When Ta2NbOs in Fm-3m is calculated with r2SCAN, the ΔH_f is -0.4 eV atom⁻¹.
When Zr2NbAlB8 in P6/mmm is calculated with r2SCAN, the ΔH_f is -0.7 eV atom⁻¹.
We ran r2SCAN+U on SrNi4O8 in P-1 and found that its ΔH_f is -1.3 eV atom⁻¹.
When Y2Be2GeO7 in P-42_1m is calculated with r2SCAN, the ΔH_f is -3.1 eV atom⁻¹.
We ran HSE06 on HZO in P2_1/c and found that its ΔH_f is -3.6 eV atom⁻¹.
We ran r2SCAN on Nd3IO7 in C222_1 and found that its ΔH_f is -2.6 eV atom⁻¹.
When FeCo6Ga5 in P-3m1 is calculated with r2SCAN, the ΔH_f is -0.2 eV atom⁻¹.
We ran r2SCAN on Fe2InO4 in C2/m and found that its ΔH_f is -1.6 eV atom⁻¹.
We ran r2SCAN on Hf4Co2In5 in P2/m and found that its ΔH_f is -0.3 eV atom⁻¹.
When SrRhSn4 in Cmcm is calculated with r2SCAN+rVV10, the ΔH_f is -0.5 eV atom⁻¹.
When In2BiTe in R-3m is calculated with r2SCAN+rVV10, the ΔH_f is -0.2 eV atom⁻¹.
We ran r2SCAN on TiTaSi in Fddd and found that its ΔH_f is -0.7 eV atom⁻¹.
We ran PBEsol on BaLa2Ru in Pmmn and found that its ΔH_f is -0.1 eV atom⁻¹.
When Sr6PbO8 in Fm-3m is calculated with r2SCAN, the ΔH_f is -2.6 eV atom⁻¹.
We ran r2SCAN on VNi4Zn3 in P4/mmm and found that its ΔH_f is -0.2 eV atom⁻¹.
When Hf4BC3 in Pm-3m (NM calculation) is calculated with r2SCAN, the ΔH_f is -0.9 eV atom⁻¹.
When Cs3GaO3 in C2/m is calculated with r2SCAN, the ΔH_f is -1.7 eV atom⁻¹.
We ran r2SCAN on Mn3N in P6_322 and found that its ΔH_f is -0.3 eV atom⁻¹. Measurements on Mn3N (phase not stated) find a formation enthalpy of -31.2 kcal/mol (298 K).
We ran r2SCAN+rVV10 on Ag2In2GeSe6 in Cc and found that its ΔH_f is -0.4 eV atom⁻¹.
When Mg5TeSe4 in I-4m2 is calculated with r2SCAN, the ΔH_f is -1.4 eV atom⁻¹.
When Bi4O4Se3 in Cm is calculated with r2SCAN+rVV10, the ΔH_f is -1.0 eV atom⁻¹.
When CuPdSe2 in C2/m is calculated with r2SCAN+rVV10, the ΔH_f is -0.2 eV atom⁻¹.
When Zr15RhSi16 in C2 is calculated with r2SCAN, the ΔH_f is -0.9 eV atom⁻¹.
We ran r2SCAN on MnPtZn2 in Fm-3m and found that its ΔH_f is -0.5 eV atom⁻¹.
We ran r2SCAN+rVV10 on Mg2Zn11 in Pm-3 and found that its ΔH_f is -0.1 eV atom⁻¹. Experiment gives Mg2Zn11 (Pm-3) a formation enthalpy of -116.5 kJ/mol, or -0.09286 eV/atom (298 K, acid solution calorimetry).
We ran HSE06 on Al2CTe in I-42d and found that its ΔH_f is -0.2 eV atom⁻¹.
We ran r2SCAN on ScTiSn in I4/mmm and found that its ΔH_f is -0.6 eV atom⁻¹.
We ran HSE06 on 2H delafossite copper aluminum oxide and found that its ΔH_f is -2.2 eV atom⁻¹.
When CuZn3InS5 in C222_1 is calculated with r2SCAN, the ΔH_f is -0.8 eV atom⁻¹.
When Ac4Pt3Te in Amm2 is calculated with r2SCAN, the ΔH_f is -1.3 eV atom⁻¹.
When Sc5ZrC4 in C2/m is calculated with r2SCAN, the ΔH_f is -0.7 eV atom⁻¹.
When MgS in F-43m is calculated with HSE06, the ΔH_f is -1.6 eV atom⁻¹. Measurements on MgS (Fm-3m) find a formation enthalpy of -347 kJ/mol (298 K).